DFT results

lithium aluminum disulfide (LiAlS₂) [R3m, No. 160] was studied in GW (G0W0 from PBE), where its calculated E_g equals 3.35 eV.
Within rSCAN, ordered Mg₀.₂₅Zn₀.₇₅O [P3m1, No. 156] (-1% strain applied along the [0001] axis) is found to have a calculated E_g of 1.65 eV. Experiment gives Mg0.25Zn0.75O (alloy, P63mc) a band gap of 3.83 eV (film, optical absorption).
InAlO₃ [R32, No. 155] (-1.5% strain applied along the [11̄00] axis) was studied in HSE06@PBE, where its calculated E_g equals 4.21 eV.
Within HSE06, Sc4In3N7 [C2/m] (-1% uniaxial strain along [010]) is found to have a calculated E_g of 2.57 eV.